## ScInN2 in No. 160, uniaxial [11-20] strain of +0.75%
DFT (PBE) results
volume: 15.4 Å³ per atom

## Cu2IBr in No. 115
DFT (PBE) results
volume: 26.1 Å³ per atom

## zincblende zinc oxide, at 6 gigapascals
CHGNet 0.3.0 (machine-learned potential) results
volume: 11.9 Å³ per atom
observed: ZnO (P63mc) at ambient pressure: volume = 11.90 Å³/atom (293 K, diffraction)

## cubic magnesium silicide
rSCAN results
volume: 21.1 Å³ per atom
observed: volume = 21.34 Å³/atom (diffraction)

## zinc-blende BP in F-43m, -1.5% uniaxial strain along [110]
PBEsol+D3(BJ) results
volume: 11.2 Å³ per atom
observed: unstrained BP (F-43m): volume = 11.68 Å³/atom (diffraction)

## MgBeSe2 in P3m1
PET-MAD-S 1.6 (machine-learned potential) results
volume: 21.6 Å³ per atom

## D022 tantalum trialuminide, at 6 gigapascals
PET-MAD-S 1.6 (machine-learned potential) results
volume: 15.0 Å³ per atom
observed: TaAl3 (I4/mmm) at ambient pressure: volume = 15.75 Å³/atom (293 K, diffraction)

## body-centered cubic niobium, at 3 gigapascals
DFT (PBE) results
volume: 18.1 Å³ per atom
observed: Nb (Im-3m) at ambient pressure: volume = 18.07 Å³/atom (diffraction)